At the HSE06@PBE level, zinc-blende ZnTe shows a theoretical band gap of 1.92 eV. As measured, it has a band gap of 2.26 eV.
At the DFT-HSE06 level, oldhamite (calcium sulphide) shows a theoretical band gap of 3.35 eV. In the lab, it shows a band gap of 4.43 eV (NaCl type, single crystal, 2 K, indirect, X conduction band to Γ valence band).
At the DFT (LDA) level, Sb2 Si1 Zn1 (space group P3m1, trigonal) (uniaxially strained by +1.2% along [0001]) shows a theoretical band gap of 0.00 eV.
According to DFT-PBE, Ca1 F8 Ga2 H2 Sr1 (space group I4/mmm, tetragonal) (-1% equibiaxial strain in (100)) has a theoretical band gap of 4.69 eV.
At the PBE0@PBE level, Ge2 O8 Si1 Sn1 (space group C2/m, monoclinic) (-3% equibiaxial strain in (001)) shows a theoretical band gap of 5.50 eV.
According to r2SCAN+SOC, Ba3ZrSn2O9 (space group P4/mmm) (+2.4% biaxial strain in the (001) plane) has a theoretical band gap of 1.50 eV.
At the PBE+D3 level, hexagonal close-packed magnesium metal (-2.4% equibiaxial strain in (11$\bar{2}$0)) shows a theoretical band gap of 0.00 eV. Experiment gives unstrained Mg (P63/mmc) a band gap of 0 eV (a metal, no gap).
At the DFT-PBEsol level, wurtzite magnesium sulphide shows a theoretical band gap of 3.25 eV.
According to HSE06@PBE, Ta3O7F (space group Cmmm) has a theoretical band gap of 4.06 eV.
At the GLLB-SC level, yttrium hafnate pyrochlore (P = 16 GPa) shows a theoretical band gap of 5.66 eV.
At the RPBE+D3 level, ordered In$_{0.5}$Al$_{0.5}$N (space group P3m1, trigonal) (+0.5% equibiaxial strain in (0001)) shows a theoretical band gap of 1.11 eV. When In0.5Al0.5N (alloy, wurtzite, P63mc) is measured, the optical gap is 2.56 eV (film, sputtered on sapphire, degenerate n-type 10^20-10^21 cm-3, Burstein-Moss shifted).
At the DFT-r2SCAN level, Bi1 In1 S2 Te1 (space group Imm2, orthorhombic) shows a theoretical band gap of 1.41 eV.
According to DFT-HSE06, a sheet of Bi1 S1 Sb1 Te2 (-1% in-plane biaxial strain) has a theoretical band gap of 1.25 eV.
At the HSEsol level, diamond-cubic germanium (space group Fd$\bar{3}$m, cubic) shows a theoretical band gap of 0.29 eV.
At the vdW-DF-C09 level, Ag1 Cu3 Ni2 Sn2 (space group Pmm2, orthorhombic) shows a theoretical band gap of 0.00 eV.
According to PBE+SOC, caesium cadmium fluoride (space group Pm$\bar{3}$m, cubic) (at the lattice parameters of CsPbF$_{3}$) has a theoretical band gap of 3.00 eV.